{"compound": "trigonal CuO", "space_group": "P3m1", "measured": "CuO (C2/c): volume 10.11 Å³/atom (diffraction)", "method": "PET-OMat-S (machine-learned potential)", "cell volume per atom [Å³ per atom]": 11.5}
{"compound": "hexagonal WMoS4", "space_group": "P-6m2", "system": "[11-20] axis strained uniaxially by -3%", "method": "rev-vdW-DF2", "cell volume per atom [Å³ per atom]": 17.6}
{"compound": "tetragonal SrMgZnGa2", "space_group": "I-4m2", "system": "+1.5% equibiaxial strain in (110)", "method": "mBEEF", "cell volume per atom [Å³ per atom]": 22.5}
{"compound": "Mg2La2Pd", "space_group": "I4/mmm", "system": "+1.5% biaxial strain in the (001) plane", "method": "HSEsol", "cell volume per atom [Å³ per atom]": 26.9}
{"compound": "ilmenite-type ZnSnO3", "method": "optB88-vdW", "cell volume per atom [Å³ per atom]": 11.8}
{"compound": "high-temperature tetragonal NbPO5", "system": "-0.8% equibiaxial strain in (100)", "measured": "unstrained NbPO5 (P4/n): volume 11.97 Å³/atom (298 K, diffraction)", "method": "r2SCAN", "cell volume per atom [Å³ per atom]": 12.0}
{"compound": "tetragonal NaMgSb", "space_group": "P4/nmm", "measured": "volume 27.57 Å³/atom (diffraction)", "method": "LDA", "cell volume per atom [Å³ per atom]": 26.2}
{"compound": "trigonal ZrNbWN3", "space_group": "P-3m1", "method": "SevenNet-l3i5 (machine-learned potential)", "cell volume per atom [Å³ per atom]": 11.0}
{"compound": "tetragonal Ti4IrCu", "space_group": "P4/mmm", "method": "r²SCAN+SOC", "cell volume per atom [Å³ per atom]": 15.3}
{"compound": "tetragonal Nb4VRu", "space_group": "P4/mmm", "method": "r2SCAN", "cell volume per atom [Å³ per atom]": 16.5}
{"compound": "trigonal Th2NSbO", "space_group": "P3m1", "method": "PBEsol", "cell volume per atom [Å³ per atom]": 21.0}
{"compound": "tetragonal BaTiO3", "measured": "volume 12.85 Å³/atom (diffraction)", "method": "SOGGA", "cell volume per atom [Å³ per atom]": 12.5}
{"compound": "tetragonal CdSnZn2Te4", "space_group": "I-4", "system": "[001] axis strained uniaxially by +0.75%", "method": "HSE06", "cell volume per atom [Å³ per atom]": 34.5}
{"compound": "InGaN2", "space_group": "R-3m", "system": "at 6 GPa", "method": "LAK", "cell volume per atom [Å³ per atom]": 11.0}
{"compound": "cubic MgYNiCu", "space_group": "F-43m", "method": "LDA", "cell volume per atom [Å³ per atom]": 16.3}
{"compound": "monoclinic Sb4S4I3Cl", "space_group": "Cm", "method": "r²SCAN+D3(BJ)", "cell volume per atom [Å³ per atom]": 30.2}
{"compound": "Mg4ZnSSe4", "space_group": "R3m", "method": "r2SCAN", "cell volume per atom [Å³ per atom]": 24.8}
{"compound": "monoclinic GaBrI2", "space_group": "C2/m", "system": "pressure: 4.5 GPa", "method": "HSE06+D3", "cell volume per atom [Å³ per atom]": 31.9}
{"compound": "trigonal Mg2SeI2", "space_group": "P-3m1", "method": "LDA", "cell volume per atom [Å³ per atom]": 27.1}
{"compound": "monoclinic Al2TeSe", "space_group": "C2", "method": "HISS", "cell volume per atom [Å³ per atom]": 22.3}
{"compound": "orthorhombic In4SiGeS2Te4", "space_group": "Amm2", "method": "PBEsol", "cell volume per atom [Å³ per atom]": 25.6}
{"compound": "rhombohedral Sb4Se3", "space_group": "R-3m", "method": "r²SCAN+D4", "cell volume per atom [Å³ per atom]": 28.6}
{"compound": "tetragonal Rh2ZnAl", "space_group": "P4/mmm", "method": "MS-PBEl", "cell volume per atom [Å³ per atom]": 13.3}
{"compound": "antiperovskite Ba3SnO", "space_group": "Pm-3m", "measured": "volume 32.34 Å³/atom (diffraction)", "method": "AM05", "cell volume per atom [Å³ per atom]": 32.1}
{"compound": "trigonal Mg2STe", "space_group": "P3m1", "system": "+0.75% equibiaxial strain in (0001)", "method": "CAM-B3LYP", "cell volume per atom [Å³ per atom]": 28.0}
{"compound": "gamma'-MoC", "space_group": "P63/mmc", "method": "PET-OMat-S (machine-learned potential)", "cell volume per atom [Å³ per atom]": 10.4}
{"compound": "orthorhombic Sr3PdAs4", "space_group": "Immm", "system": "-1.2% equibiaxial strain in (001)", "method": "MACE-MPA-0 (machine-learned potential)", "cell volume per atom [Å³ per atom]": 27.0}
{"compound": "AlN", "space_group": "F-43m", "system": "+4.5% uniaxial strain along [001]", "measured": "unstrained AlN (P63mc): volume 10.43 Å³/atom (diffraction)", "method": "MEAM (force field)", "cell volume per atom [Å³ per atom]": 10.5}
{"compound": "rhombohedral In3Al2P4As", "space_group": "R3m", "method": "r²SCAN+D4", "cell volume per atom [Å³ per atom]": 23.9}
{"compound": "rhombohedral InGa4P3As2", "space_group": "R3m", "method": "SevenNet-0+D3(BJ) (machine-learned potential)", "cell volume per atom [Å³ per atom]": 22.1}
{"compound": "tetragonal MgIn2GeN4", "space_group": "I-42m", "method": "PBEsol", "cell volume per atom [Å³ per atom]": 13.6}
{"compound": "tetragonal NaAgCl2", "space_group": "P-4m2", "method": "PET-OMat-S (machine-learned potential)", "cell volume per atom [Å³ per atom]": 28.9}